First-principles data

Compound & Symmetry & System & Method & Volume [Å³ per atom] & experimental value \\
\hline
Au9InSb2 & P-3m1 & - & SOGGA11 & 19.2 & - \\
MgMoN2 & P63/mmc & - & SCAN & 9.6 & volume = 9.68 Å³/atom (298 K, diffraction) \\
GaSc2Zr & Pmmm & - & r²SCAN & 21.0 & - \\
ordered Sc0.5In0.5N & P-4m2 & - & r²SCAN & 15.0 & - \\
GeTiZr & P-62m & - & r²SCAN & 18.1 & - \\
CdCu2Se4Si & Pmn2_1 & +3% uniaxial strain parallel to [010] & r²SCAN & 22.7 & - \\
TiPd2 & Immm & - & LDA & 14.4 & - \\
F6InNaSr & P312 & - & GGA-PBEsol & 15.9 & - \\